First-principles data

DFT (r2SCAN) gives Ir2Cu2Pt [C2/m] an electronic density of states near the Fermi level (within about 0.2 eV) of 0.694 states/eV per atom.

rVV10 predicts that TiIrGe [P-6m2] (uniaxial strain ∥ [0001]: -1.5%) has an electronic density of states near the Fermi level (within about 0.2 eV) of 0.638 states/eV per atom and an average vF of 4.439 10⁵ m/s.

LAK predicts that NbVCN [P-6m2] has an electronic density of states near the Fermi level (within about 0.2 eV) of 0.434 states/eV per atom, a spin polarization P close to the Fermi level of 7.94 % and a max. atomic spin moment ms of 0.982 Bohr magnetons.

DFT (PBEsol) gives Pt2Pd2Mg [Immm] (lattice fixed to that of Pt2Pd2Zn) an electronic density of states near the Fermi level (within about 0.2 eV) of 0.963 states/eV per atom.

MS0 gives La2PtNiZn4 [Amm2] (on the lattice of La2PtAuZn4) an electronic density of states near the Fermi level (within about 0.2 eV) of 0.522 states/eV per atom.

M11-L gives Ag2Zn [I4/mmm] (under biaxial strain of +2.4% in the (100) plane) an electronic density of states near the Fermi level (within about 0.2 eV) of 0.290 states/eV per atom and an average vF of 11.38 10⁵ m/s.

LDA (VWN) gives Ti3Mn2Fe [P4/mmm] (under biaxial strain of -3% in the (001) plane) an electronic density of states near the Fermi level (within about 0.2 eV) of 0.850 states/eV per atom and a max. atomic spin moment ms of 0.000 Bohr magnetons.

DFT (PBEsol) predicts that Mg2TiTaN4 [P2/m] has an electronic density of states near the Fermi level (within about 0.2 eV) of 0.240 states/eV per atom, a Hill shear modulus of 162.6 GPa, a Young's modulus (Voigt–Reuss–Hill average) of 391.4 GPa, a Voigt-Reuss-Hill Poisson ratio ν_VRH of 0.203, a polycrystalline P-wave velocity of 7.945 km/s and a polycrystalline transverse sound velocity of 4.848 km/s.

DFT (PBEsol) predicts that ordered Sn2.5Ge1.5C [Cm] has an electronic density of states near the Fermi level (within about 0.2 eV) of 0.079 states/eV per atom.

LAK gives Zr2MoN [Immm] an electronic density of states near the Fermi level (within about 0.2 eV) of 0.667 states/eV per atom and an average vF of 2.893 10⁵ m/s.

DFT (r2SCAN) predicts that Sc3ZnGa2 [P4/mmm] has an electronic density of states near the Fermi level (within about 0.2 eV) of 0.489 states/eV per atom.

AM05 gives VTiCN [R3m] (under 5 GPa) an electronic density of states near the Fermi level (within about 0.2 eV) of 0.400 states/eV per atom and an average vF of 4.479 10⁵ m/s.

DFT (r2SCAN) gives ordered HfIn0.5Ga0.5 [Amm2] an electronic density of states near the Fermi level (within about 0.2 eV) of 0.516 states/eV per atom, an average vF of 6.009 10⁵ m/s, a free-carrier plasma energy averaged over all directions of 5.093 eV and a direction-averaged ρλ of 12.26 10⁻¹⁶ Ω m².

DFT (PBEsol) predicts that Ca4Zn [I4/m] has an electronic density of states near the Fermi level (within about 0.2 eV) of 0.986 states/eV per atom, a Hill shear modulus of 10.19 GPa, a Young's modulus (Voigt–Reuss–Hill average) of 26.46 GPa, a C11 of 31.71 GPa, a C12 of 20.47 GPa and a C13 of 11.03 GPa.

DFT (r2SCAN) gives SrPbCu2O2Se2 [P3m1] an electronic density of states near the Fermi level (within about 0.2 eV) of 0.736 states/eV per atom.

DFT (r2SCAN) gives BaSrPdGa [R3m] an electronic density of states near the Fermi level (within about 0.2 eV) of 1.010 states/eV per atom, an average vF of 3.141 10⁵ m/s, a free-carrier plasma energy averaged over all directions of 3.301 eV, a basal-plane Drude plasma energy ħω_p of 3.670 eV, a direction-averaged ρλ of 17.66 10⁻¹⁶ Ω m² and a basal-plane ρλ of 15.16 10⁻¹⁶ Ω m².

hybrid DFT (HSE06) predicts that Sr2PdAl2Ga [P-6m2] has an electronic density of states near the Fermi level (within about 0.2 eV) of 0.672 states/eV per atom.

LDA+SOC predicts that Ta2NbIr [P4/mmm] has an electronic density of states near the Fermi level (within about 0.2 eV) of 0.695 states/eV per atom and an average vF of 4.096 10⁵ m/s.

TM gives ZnAl2B6 [P6/mmm] an electronic density of states near the Fermi level (within about 0.2 eV) of 0.101 states/eV per atom.

hybrid DFT (HSE06) gives ordered W0.75Mo0.25 [Pm-3n] an electronic density of states near the Fermi level (within about 0.2 eV) of 0.180 states/eV per atom.

DFT (LDA) predicts that Ir2PdSi2 [P4/mbm] has an electronic density of states near the Fermi level (within about 0.2 eV) of 0.332 states/eV per atom.

r2SCAN-L predicts that Ti4AlC2S [P-6m2] has an electronic density of states near the Fermi level (within about 0.2 eV) of 0.295 states/eV per atom.

PBEsol+SOC predicts that Eu2O2Se [P-3m1] (uniaxial strain ∥ [11-20]: -2%) has an electronic density of states near the Fermi level (within about 0.2 eV) of 1.791 states/eV per atom, a max. atomic spin moment ms of 6.059 Bohr magnetons and a largest orbital moment magnitude on any atom of 0.951 Bohr magnetons.

LAK predicts that ZrTa5Pt2 [P-4m2] has an electronic density of states near the Fermi level (within about 0.2 eV) of 0.709 states/eV per atom.

TM gives Ca2Rh [I4/mmm] an electronic density of states near the Fermi level (within about 0.2 eV) of 0.542 states/eV per atom and an average vF of 5.790 10⁵ m/s.

AM05 predicts that RuIrO4 [Cmmm] has an electronic density of states near the Fermi level (within about 0.2 eV) of 0.486 states/eV per atom.

Measurements on PdCoO2 (R-3m) find a plasma energy of 0.285 eV (along c, at room temperature, from a fit to reflectance spectra, on a single crystal). DFT (r2SCAN) predicts that delafossite PdCoO2 [R-3m] (+1.2% shear strain between [11-20] and [0001]) has an electronic density of states near the Fermi level (within about 0.2 eV) of 0.127 states/eV per atom, a free-carrier plasma energy averaged over all directions of 3.763 eV, a direction-averaged ρλ of 23.32 10⁻¹⁶ Ω m², an elastic strain energy of 0.282 meV/atom and a shearing stress of 0.736 GPa.

LAK gives Ti4ZnInN2 [P-6m2] (uniaxial strain ∥ [1-100]: -1%) an electronic density of states near the Fermi level (within about 0.2 eV) of 0.450 states/eV per atom.

mBEEF gives TaVMoRu [P4mm] an electronic density of states near the Fermi level (within about 0.2 eV) of 0.384 states/eV per atom and an average vF of 3.938 10⁵ m/s.

rev-vdW-DF2 gives BaRh2O6 [P-31m] an electronic density of states near the Fermi level (within about 0.2 eV) of 0.696 states/eV per atom.

BEEF-vdW gives BaRh2Ge2 [I4/mmm] (lattice fixed to that of BaAg2Ge2) an electronic density of states near the Fermi level (within about 0.2 eV) of 0.896 states/eV per atom.

WC predicts that ScPtSn [P63mc] (remark: doubtful) has an electronic density of states near the Fermi level (within about 0.2 eV) of 0.723 states/eV per atom.